{"formula": "colquiriite-type LiCaVF₆", "xc": "LDA+U", "volume per atom [Å³ per atom]": 12}
{"formula": "strontium aluminum niobate", "sg": "#123", "case": "(001) in-plane biaxial strain of +1.6%", "xc": "optB88-vdW", "volume per atom [Å³ per atom]": 13}
{"formula": "tantalum pentoxide", "sg": "#65", "case": "uniaxially strained by +1.5% along [100]", "experimental value": "unstrained Ta2O5 (Pmmm): volume = 12.73 Å³/atom (diffraction)", "xc": "PBE", "volume per atom [Å³ per atom]": 14}
{"formula": "Pb₂SeTe", "sg": "#166", "xc": "PBEsol", "volume per atom [Å³ per atom]": 31}
{"formula": "Pb₂TiSnO₆", "sg": "#99", "xc": "MACE-MPA-0 (machine-learned potential)", "volume per atom [Å³ per atom]": 14}
{"formula": "B3N2P", "sg": "P-6m2", "xc": "LDA", "volume per atom [Å³ per atom]": 11}
{"formula": "Li₂TaNbO₆", "sg": "#146", "case": "R3 ordered phase, 54% dissimilar pairs", "xc": "MACE-MPA-0 (machine-learned potential)", "volume per atom [Å³ per atom]": 13}
{"formula": "InGa3B2P6", "sg": "P-4m2", "xc": "PET-OMAD-S (machine-learned potential)", "volume per atom [Å³ per atom]": 18}
{"formula": "CSi5", "sg": "P3m1", "xc": "GFN1-xTB (tight binding)", "volume per atom [Å³ per atom]": 18}
{"formula": "TaSiCSn", "sg": "#156", "xc": "MACE-MPA-0 (machine-learned potential)", "volume per atom [Å³ per atom]": 16}
{"formula": "HfTiGe₂Si₂", "sg": "#22", "xc": "PBE", "volume per atom [Å³ per atom]": 16}
{"formula": "BaFBr", "sg": "#216", "case": "pressurized to 4 GPa", "experimental value": "BaFBr (P4/nmm) at ambient pressure: volume = 25.20 Å³/atom (diffraction)", "xc": "SevenNet-0+D3(BJ) (machine-learned potential)", "volume per atom [Å³ per atom]": 27}
{"formula": "RuZrS₄", "sg": "#65", "case": "pressurized to 2.5 GPa", "xc": "PBEsol", "volume per atom [Å³ per atom]": 19}
{"formula": "bismuth antimonate", "sg": "#2", "case": "pressurized to 5 GPa", "experimental value": "BiSbO4 (C2/c) at ambient pressure: volume = 12.86 Å³/atom (293 K, diffraction)", "xc": "MACE-MPA-0 (machine-learned potential)", "volume per atom [Å³ per atom]": 13}
{"formula": "AlB₂N₃", "sg": "#186", "case": "(0001) in-plane biaxial strain of +1%", "xc": "PBEsol", "volume per atom [Å³ per atom]": 8}
{"formula": "MgZn5O6", "sg": "P31m", "case": "-1.5% biaxial strain in the (0001) plane", "xc": "SevenNet-l3i5+D3(BJ) (machine-learned potential)", "volume per atom [Å³ per atom]": 12}